Calculated properties

rev-vdW-DF2 gives WCrSi2C4 in P3m1 a magnetization M of 0.22 μ_B/atom. SCAN+rVV10 gives Zn3CoN in P4/mmm (under uniaxial strain of -1% in the [001] direction) a magnetization M of 0.17 μ_B/atom. HSE predicts that VSi5C6 in P3m1 has a magnetization M of 0.08 μ_B/atom. r2SCAN+SOC gives CoSc3N in Pm-3m (remark: doubtful) a magnetization M of 0.37 μ_B/atom. AM05 predicts that FeIn in P6/mmm has a magnetization M of 0.93 μ_B/atom. HSE03 gives Mn2Rh2BiSb in P-4m2 a magnetization M of 1.36 μ_B/atom. optB86b-vdW predicts that CoNiCuIn in Pmmm has a magnetization M of 0.22 μ_B/atom. HSE gives Gd2Ni2Si5Ge in Amm2 a magnetization M of 1.41 μ_B/atom. GGA-PBEsol predicts that CrFe2ZnN in P4/mmm has a magnetization M of 0.63 μ_B/atom. GGA-PBEsol gives FeB-type MnB in Pnma ((100) in-plane biaxial strain of -1%) a magnetization M of 0.86 μ_B/atom. Measurements on unstrained MnB (Pnma) find a saturation moment per atom of 0.92 μB (10 K, vibrating sample magnetometry). r2SCAN+SOC predicts that FeC2 in Pmmn has a magnetization M of 0.64 μ_B/atom. rMS-RPBEl gives VTe2 in P6_3mc a magnetization M of 0.44 μ_B/atom. HSE predicts that LiNiO2 in P2_1/c has a magnetization M of 0.25 μ_B/atom. AM05 predicts that CoMn7 in Fm-3m (remark: doubtful) has a magnetization M of 0.07 μ_B/atom. r2SCAN-L gives CrAl3 in I4/mmm a magnetization M of 0.00 μ_B/atom. GGA-PBEsol predicts that KScMnCl6 in P312 has a magnetization M of 0.56 μ_B/atom. HSE predicts that Mo2VC in P63/mmc has a magnetization M of 0.24 μ_B/atom. r2SCAN+rVV10 predicts that MoTeS4 in P2/m has a magnetization M of 0.33 μ_B/atom. r2SCAN+D3(BJ) predicts that VSe2 in R3m (pressurized to 2 GPa) has a magnetization M of 0.33 μ_B/atom. HSE gives BaMoPO6 in P312 (remark: not the ground state) a magnetization M of 0.11 μ_B/atom. HISS predicts that FeIr7 in Fm-3m (remark: not the ground state) has a magnetization M of 0.66 μ_B/atom. PBEsol+SOC predicts that Ca2CoO3 in Immm has a magnetization M of 0.23 μ_B/atom. PBEsol+SOC gives MnCdCl2 in C2/m a magnetization M of 0.00 μ_B/atom. r²SCAN predicts that L12 TiCo3 (remark: doubtful) has a magnetization M of 0.69 μ_B/atom.